We ran PBEsol on a (110) slab of ReTe₂ (rhenium ditelluride) (Pa-3) (6.9 Å thick layer) and found that its work function is 4.56 eV.
We ran PBE on a (11-20) slab of ZrRuN₂ (R-3m) (5.0 Å thick layer) and found that its work function is 4.04 eV.
We ran PBEsol on a sheet of Mo4Se4Te3S (remark: doubtful) and found that its work function is 4.99 eV.
When a (001) slab of NiAl₅ (P2/m) (12.9 Å thick layer) is calculated with PBEsol (remark: doubtful: the cells may differ in a second way, such as a distortion that only some of them made, so their differences needn't come from the stated change), the work function is 4.11 eV.
When a (110) slab of NbWC₂ (P4/mmm) (8.8 Å thick layer) is calculated with optB86b-vdW, the work function is 4.17 eV.
When a film with its surfaces parallel to the (110) planes of HfRu (thickness of about 9 Å, with substitution of the outermost Hf by Zr) is calculated with vdW-DF-cx, the work function is 4.43 eV.
When a (11-20) slab of 1T-platinum ditelluride (8.1 Å thick layer) is calculated with PBE, the work function is 4.80 eV. In experiments on PtTe2 (1T, P-3m1), the work function is 4.65 eV (single crystal, (001) face, ultraviolet photoelectron spectroscopy).
When a (001) slab of AgCuSn (I4/mmm) (6.6 Å thick layer) is calculated with r²SCAN, the work function is 4.52 eV.
We ran r2SCAN+rVV10 on a (010) slab of TiTaO₄ (Cmmm) (10.1 Å thick layer) and found that its work function is 4.20 eV.
We ran PBE on a (100) slab of PtPdSi₂ (Pmn2₁) (7.2 Å thick layer) and found that its work function is 4.78 eV.
We ran PBE on a (001) slab of Ni₂Ge (dinickel germanide) (Pnma) (7.3 Å thick layer) and found that its work function is 4.57 eV.
We ran r²SCAN on a (11-20) slab of WC-type niobium(III) nitride (4.4 Å thick layer) and found that its work function is 3.84 eV. Measurements on NbN (phase not stated) find a work function of 3.92 eV.